| crystal | symmetry | case | theory | remark | result | lab value |
|---|---|---|---|---|---|---|
| YMg15C16N32 | R-3m | - | HISS | - | calculated largest gap near EF 5.315 eV; calculated occupied-unoccupied gap 0.000 eV | - |
| CoBiAsO5 | P-1, #2 | neutral Co-on-As antisite defect (CoAs), 32-site supercell | B1WC | doubtful: the run may have ended in a false, metastable or unconverged electronic or spin state | calculated largest gap near EF 0.773 eV; calculated occupied-unoccupied gap 0.773 eV; net μ_spin per cell 16 Bohr magnetons; largest atomic spin magnetic moment 2.963 Bohr magnetons | - |
| Bi2Se3 | R-3c, #167 | neutral interstitial O atom (O_i), 30-atom supercell, Se-rich conditions | LDA | doubtful: it includes the strain energy of another functional's geometry | E_form -0.65 eV | - |
| Cs2V5O13 | I4mm, #107 | neutral O vacancy defect (Va_O) (site 1 of 4), 40-atom supercell, referenced to the pure elements | HSE | doubtful: it includes the strain energy of another functional's geometry | E_form 3.69 eV | - |
| Pb4SnS5 | I4/m, #87 | - | HSE | - | calculated VBM–CBM gap 0.53 eV | Pb0.8Sn0.2S (alloy, Pnma): band gap = 1.22 eV (295 K, diffuse reflectance) |
| CaAlSi(110) surface | I41md, #109 | thickness t = 13.4 Å | r²SCAN+D3(BJ) | - | WF 3.67 eV | - |
| SrMg6In6 | C2/m, #12 | neutral In-on-Mg antisite defect (InMg) (site 2 of 2), 26-atom supercell, referenced to the pure elements | GGA-PBEsol | - | E_form 0.13 eV | - |
| TaCoNiSi3(11-20) surface | R3m, #160 | thickness t = 3.9 Å | LDA | doubtful: it includes the strain energy of another functional's geometry | E_surf 2.39 J/m^2 | - |
| RbLiMoO4 | P63 | - | MACE-MPA-0 (machine-learned potential) | - | volume per atom 19.2 Å^3/atom | - |
| CuZnBi | - | Ge substituting for Bi in a sheet, 1 in 8 | HSE | - | N(E) within ~0.4 eV of EF 0.224 states/eV per atom | - |
| Pb2CdS3(100) surface | Immm, #71 | thickness t = 6.0 Å | PET-MAD-S 1.6 (machine-learned potential) | - | E_surf 0.75 J/m^2 | - |
| Sr2Mg5In3 | P-4m2, #115 | - | HSE | doubtful | N(E) within ~0.4 eV of EF 0.436 states/eV per atom | - |
| Ba3WO6(010) surface | C2/m, #12 | thickness t = 12.1 Å | HSE | - | calculated VBM–CBM gap 3.82 eV | - |
| Cs7NaTe8 | Cm, #8 | - | SG4 | - | directionally averaged hole effective mass (harmonic mean) 0.576 mₑ; excess enthalpy over a mechanical mixture of Pbam NaTe and Pbam CsTe 17.93 meV/atom | - |
| CaGaAl2 | Pnma, #62 | - | PET-OMAD-S (machine-learned potential) | - | bulk modulus B0 48 GPa | - |
| Rb2MnHgCl6(100) surface | Fm-3m, #225 | thickness t = 10.8 Å | HSE | not the ground state | calculated VBM–CBM gap 2.04 eV | - |
| MgYPdAg(110) surface | F-43m, #216 | thickness t = 21.6 Å | GGA-PBEsol | - | N(E) within ~0.2 eV of EF 0.650 states/eV per atom | - |
| Sr4SbP2 | I-42d | neutral Xe interstitial, 28-atom cell | rMS-RPBEl | doubtful: the cells may differ in a second way, such as a distortion that only some of them made, so their differences needn't come from the stated change | N(E) within ~0.4 eV of EF 0.013 states/eV per atom | - |
| In5GaTeSe5 | - | sheet | HSE | doubtful | electron affinity (EA) 3.99 eV | - |
| TiAuAl | F-43m | - | GGA-PBEsol | - | enthalpy of formation -0.46 eV per atom | - |
| 2H-WSe2 | - | substitutional Hf impurity at the W site (HfW), 1 in every 8 substituted | rVV10 | - | ΔE_sub -0.95 eV | - |
| LaY3Ga4 | P4/mmm, #123 | substitutional Pb impurity at the Ga site (PbGa), 1 in every 16 substituted | LDA | - | N(E) within ~0.4 eV of EF 0.560 states/eV per atom | - |
| MgPbS2(100) surface | C2/m, #12 | thickness t = 14.0 Å | HSE | - | mean distance to the closest neighbouring atom 2.640 Å; height difference between the highest and lowest nuclei in the film 11.38 Å; minimum interatomic distance 2.546 Å | - |
| Li2Sr2AsP | Pmc21, #26 | - | B3LYP | doubtful: it includes the strain energy of another functional's geometry | excess enthalpy over a mechanical mixture of Pnma LiSrAs and Pnma LiSrP 2.990 meV/atom | - |
| HfTiS2Se2 | C2/m, #12 | neutral Hf-on-Ti antisite defect (HfTi), 36-site supercell | r²SCAN+D3(BJ) | - | average outward relaxation of the first-neighbor shell around the defect 0.077 Å; largest atomic shift in the host crystal 0.084 Å | - |
| SrCaZrPbO6 | R3, #146 | - | GGA-PBEsol | doubtful | directionally averaged hole effective mass (harmonic mean) 2.140 mₑ | - |
| HfFeCoGa | F-43m, #216 | substitutional Ge impurity at the Ga site (GeGa), 1 in every 8 substituted | GGA-PBEsol | - | ΔE_sub -0.02 eV | - |
| Mg2InCr3S8 | R-3m, #166 | substitutional Fe impurity at the Mg site (FeMg), 1 in every 4 substituted | SCAN+rVV10 | not the ground state | net μ_spin per cell 22 Bohr magnetons; largest atomic spin magnetic moment 3.436 Bohr magnetons | - |
| Nb2GaC | R3m, #160 | neutral Ga vacancy defect (VGa), 28-atom supercell, referenced to the pure elements | GGA-PBEsol | - | E_form 3.01 eV | - |
| AgCu5 | Cmmm | (100) surface, 10.9 Å film | GGA-PBEsol | - | WF 4.64 eV | - |
| Sr3PtGa3Ge2(10-10) surface | P-62m, #189 | thickness t = 12.4 Å | GGA-PBEsol | - | WF 2.70 eV | - |
| Na2PbMnCl6 | R3, #146 | substitutional S impurity at the Cl site (SCl) (site 1 of 2), 1 in every 24 substituted | r²SCAN | - | net μ_spin per cell 19 Bohr magnetons; largest atomic spin magnetic moment 4.561 Bohr magnetons | - |